Rb₅AgSe₃ (P6̄2m) by DFT (PBE) => conduction-band effective mass 0.26 mₑ
SbNi2AlO6 (R3), +2% biaxial strain in the (0001) plane by PET-OMat-S (machine-learned potential) => mean atomic volume 10.5 Å³ per atom
NbWS4 (P-6m2) by DFT-LDA (remark: doubtful: it includes the strain energy of another functional's geometry) => formation energy per atom -1.13 eV atom⁻¹
Co₂VSi (Fm3̄m) by RPBE (remark: without LO-TO splitting) => highest optical phonon frequency at Γ 300 cm^-1
tetragonal LaOCl (P4/nmm) by LAK => conduction-band effective mass 0.78 mₑ
Ni (Fm-3m) by DFT (PBEsol) => polycrystalline P-wave velocity 6.354 km s⁻¹, polycrystalline transverse sound velocity 3.446 km s⁻¹, elastic Debye temperature θ_D 524.4 K [measured: longitudinal speed of sound 5.6 km/s (isotropic), transverse speed of sound 2929 m/s (293 K, unmagnetized, soft), Debye temperature 450 K (face-centered cubic, calorimetric, low-temperature specific heat)]
YSi2NbO8 (I-4), -3.6% biaxial strain in the (001) plane by PBE0 => computed smallest valence-to-conduction band gap at the same k-point 5.371 eV
alpha-Ga₂O₃, -1.2% uniaxial strain along [11-20] by DFT (PBEsol) => E_strained − E_unstrained 1.371 meV/atom, tension-positive uniaxial stress -3.050 GPa
BaCaCr₂O₆ (P4/mmm), -3% biaxial strain in the (001) plane by DFT (PBEsol) (remark: not the ground state; doubtful) => highest spin moment of any atom 1.655 Bohr magnetons, E_strained − E_unstrained 13.16 meV/atom
CdHg4S5 (R3m), -0.8% biaxial strain in the (0001) plane by DFT (PBEsol) => out-of-plane strain normal to (0001) 0.762 %
In₂Sb₂STe₅, ultrathin sheet, on the lattice of Bi2Sb2STe5 by DFT (PBE) => average distance from each atom to its closest neighbor 2.849 Å, thickness t measured between outermost atomic centres 7.316 Å, In-site bond length averaged over the 6 nearest neighbours 3.120 Å
cubic perovskite RbPbCl₃ by GLLB-SC => hole eff. mass (directional harmonic avg.) 0.232 mₑ
WMoN₂ (P6̄m2) by PW91 => density of states N(E) averaged over approximately E_F ± 0.2 eV 0.548 states/eV per atom, average Fermi velocity 6.128 10⁵ m/s
InAsO4 (P3121) by PBE+D3(BJ) (remark: doubtful: it includes the strain energy of another functional's geometry) => formation energy per atom -1.20 eV atom⁻¹ [measured: InAsO4 (phase not stated): formation enthalpy -233.8 kcal/mol (298 K)]
CoCu₃ (Cmmm) by MEAM (force field) => mean atomic volume 11.8 Å³ per atom
W3Nb3PtAg (Pmmm), on the lattice of W3Mo3PtAg by r2SCAN meta-GGA => average distance from each atom to its closest neighbor 2.782 Å, Nb-site bond length averaged over the 12 nearest neighbours 2.813 Å